Calculations on the (110) surface of Sc5AuAl4 in P4/mmm (4.8 Å film) with HSEsol yield a work function of 3.36 eV.
With DFT-r2SCAN, we obtain for a Br substitutional on Cl (5-fold site) in FrCuCl3 in C2/c, no. 15 (1 in 18) a lattice constant a of 7.443 Å, a lattice constant b of 12.59 Å, a lattice constant c of 6.205 Å, a mean distance from the doped site to its nearest neighbour of 2.461 Å and a change in volume per atom of 0.966 %.
Calculations on a Hg substitutional on B (site 4 of 4) in B3Si in C2/m, no. 12 (1 in 48) with DFT-HSE06 (remark: doubtful: it includes the strain energy of another functional's geometry) yield a substitution energy of 6.44 eV.
In experiments on AgGaTe2 (I-42d), the volume is 29.51 Å³/atom (diffraction). With r2SCAN+SOC, we obtain for AgGaTe2 in R3m, no. 160 a volume of 31.4 Å³ per atom.
With PBEsol+D3(BJ), we obtain for NpAl4 in Imma, no. 74 (remark: not the ground state; doubtful: it includes the strain energy of another functional's geometry) a formation energy of 0.12 eV per atom.
With rev-vdW-DF2, we obtain for a Pt substitutional on Ag in Au5Ag in P-6m2, no. 187 (1 in 4) (remark: doubtful) a density of states within about 0.4 eV of the Fermi level of 0.347 states/eV per atom.
With GAM, we obtain for a neutral vacancy on the Cu sublattice (13-fold site) in Au4Cu3 in I4/mmm, no. 139 (35-atom cell, Cu-rich) (remark: doubtful: it includes the strain energy of another functional's geometry) a formation energy of 0.68 eV.
With DFT-r2SCAN, we obtain for La2NiPtSn in Pm, no. 6 a density of 8.958 g/cm³, a mean distance to the nearest neighbour of 2.811 Å, a mean distance from Ni to its 9 nearest neighbours of 2.943 Å and a mean distance from Pt to its 9 nearest neighbours of 2.967 Å.
With r2SCAN+SOC, we obtain for Sc4AsTe4 in C2/m, no. 12 a density of states within about 0.4 eV of the Fermi level of 0.351 states/eV per atom.
Calculations on a (11-20) slab of RbNaHgF6 in P312, no. 149 (8.8 Å film) with DFT-HSE06 (remark: doubtful: it includes the strain energy of another functional's geometry) yield a surface energy of 0.01 J/m².
Calculations on TaW7 in Pm-3 with DFT-PBEsol yield a formation energy of 0.11 eV per atom.
Calculations on a (001) slab of AuSn4Sb in C2/c, no. 15 (8.8 Å film) with DFT-HSE06 yield a density of states within about 0.2 eV of the Fermi level of 0.414 states/eV per atom.